cubic Tb-Pd-Ga compound Tb₄PdGa₁₂ [Im3̄m, cubic] by r²SCAN -> second-largest principal plasma energy ħω_p as a fraction of the largest 1, solar absorptance α$_{s}$ (flat surface) 34 %, visible light transmittance of a film 10 nm thick 15 %, LSPR quality factor −ε′/ε″ (λ = 300 nm) 0.578, reflectance at 300 nm 57 %, difference in %R between polarizations (λ = 300 nm) 0 points
LaLuAl4 [F-43m] by r2SCAN+rVV10 -> average volume per atom 20.7 A^3/atom
rocksalt NY by HSE -> calculated min. direct gap 1.54 eV, theoretical density 5.87 g/cm³, formation energy with respect to competing phases -306 meV per atom; vs experimental value: smallest direct gap = 1.45 eV (powder, optical absorption edge), density = 5.9 g/cm³ (cubic, theoretical (fully dense) density)
CaBe2Ge2-type GdIr$_{2}$Si$_{2}$, (104) face by r2SCAN+rVV10 -> surface energy γ 2.13 J/m²
ScCrTeO6 [P321] by r²SCAN -> modulus of rigidity (G) 91 GPa, elastic modulus (E) 233 GPa
Heusler AlCo$_{2}$Nb [Fm$\bar{3}$m], (110) face by r²SCAN -> surface energy γ 2.64 J/m²
Na4FeO3 [Cc] by the spin-polarised Bethe-Salpeter equation (on G0W0's levels from HSE06) -> E$_{dd}$ (lowest exciton, BSE) 1.01 eV
pyrochlore O$_{7}$Tb$_{2}$Ti$_{2}$ by TASK (remark: 4f levels left out) -> TASK-calculated energy separation between the lowest direct gap and the fundamental gap 0.00 eV
K$_{2}$O$_{3}$Sn [Pnma] by r²SCAN (remark: or more) -> highest hole effective mass in any crystal direction 50 m₀
ZnIn2SnP4 [I-42m] by HSE -> calculated min. direct gap 1.46 eV
As$_{3}$In$_{5}$S$_{3}$ [Pmm2], (110) face by r2SCAN+rVV10 -> surface energy γ 0.69 J/m²
ThRu2P2 [Pnma] by AMSET (on r2SCAN's bands) -> electron mobility in the photodiode 23.4 cm²/Vs, μ$_{p}$ in the photodiode 81.2 cm²/Vs
delafossite CuGaO2 [R-3m] by AMSET without the carriers' screening of phonons (r2SCAN's bands fitted to HSE06's, with spin-orbit coupling) -> μ$_{e}$ (AMSET, 600 K) 34 cm²/Vs, n-type PF_max at 600 K calculated with AMSET 3.8 μW/(cm K²), AMSET thermopower at n = 10¹⁹ cm⁻³ and T = 600 K -263 μV K⁻¹, maximum n-type thermoelectric figure of merit at 600 K for an assumed κ$_{L}$ 0.19, electron mobility μ$_{e}$ at 600 K along the second-highest-mobility axis (AMSET) 31 cm²/Vs, electron POP scattering rate at 600 K (undoped crystal) 98.7 per ps
OsSbTa [F$\bar{4}$3m] by Boltzmann equation in r2SCAN -> fractional contribution of intermode tunnelling to κ$_{ph}$ at T = 300 K from the phonon Boltzmann equation in r2SCAN 0.19 %, ratio of maximum to minimum directional lattice thermal conductivity at 300 K from the Boltzmann transport equation with the r2SCAN functional 1.00, worst-direction phonon thermal conductivity k$_{ph}$ at 300 K (Boltzmann transport, r2SCAN) 26.13 W m-1 K-1, r2SCAN BTE mode-averaged phonon linewidth normalized by frequency at 300 K 0.26 %, average lattice thermal conductivity at 300 K (r2SCAN) 26.1 W m-1 K-1
ordered CdSn$_{0.5}$Si$_{0.5}$As$_{2}$ [I$\bar{4}$], (101) face by r2SCAN+rVV10 (remark: may be polar) -> surface energy γ 0.84 J/m²
Sm3ZnO [Cmcm] by anisotropic Eliashberg theory in r2SCAN -> r2SCAN superconducting critical temperature from the anisotropic Eliashberg equations with any spin–orbit coupling (SOC) correction applied 1.4 K
AlO$_{3}$Sc perovskite [Pnma], temperature: 300 by HSE -> component of the lattice thermal conductivity tensor along c at 300 K (DFT-HSE06, BTE) 11.64 W m-1 K-1
cubic Mg$_{2}$Si by r2SCANh, of the electrons alone, at long wavelengths -> refractive index anisotropy (Δn) 0.000, real part of the refractive index 3.479; vs experimental value: refractive index = 3.65
AsK$_{2}$S$_{3}$ [P2$_{1}$/c], temperature: 300 by Boltzmann equation in r2SCAN -> r2SCAN BTE mode-averaged phonon linewidth normalized by frequency at 300 K 14.29 %
YAB (YAl3(BO3)4) [R32] by BSE on r2SCAN -> O K-edge linear dichroism 2.30 Mb, Bethe-Salpeter exciton binding energy E$_{b}$ of the first O 1s absorption peak 1.7 eV
La5Si2Bi2 [Cmce] by r2SCAN+rVV10 -> modulus of rigidity (G) 22 GPa, elastic modulus (E) 58 GPa
Co$_{2}$FeY$_{2}$ [Immm], (001) face by r²SCAN -> workfunction 2.51 eV
nordenskiöldine (B$_{2}$CaO$_{6}$Sn) by r2SCAN with independent particles and HSE06's gap -> V$_{d}$ 61.8, spread of the absorption onset energy E$_{onset}$ between polarisations 0.70 eV, independent-particle electronic dielectric constant 2.95, photovoltaic efficiency limit for an absorber thickness of 500 nm 0.0 %, absorption coefficient at 589 nm 0.00 per μm
CsI2F [P4/mmm] by HSE -> calculated min. direct gap 2.26 eV